Simulation summary

We ran MACE-MPA-0 (machine-learned potential) on 2H delafossite AlAuO2 and found that its volume is 12 Å³ per atom.
When GaIn5Te2Se4 [Cm] is calculated with PBE+D3(BJ), the volume is 30 Å³ per atom.
We ran PET-OMAD-S (machine-learned potential) on Ge2SiC [R3m] and found that its volume is 16 Å³ per atom.
When cubic gallium(III) antimonide is calculated with PBE+D3(BJ), the volume is 29 Å³ per atom.
We ran PET-OMat-S (machine-learned potential) on In3P2As [P3m1] and found that its volume is 27 Å³ per atom.
When HfSi2N4 [Pm] is calculated with PET-OMat-S+D3(BJ) (machine-learned potential), the volume is 12 Å³ per atom.
We ran PBEsol on Ti5NiBPbSi [Pm] and found that its volume is 15 Å³ per atom.
We ran PET-MAD-S 1.6 (machine-learned potential) on C54 titanium disilicide [Fddd] and found that its volume is 14 Å³ per atom. Experimentally, it has a volume of 14.14 Å³/atom (diffraction).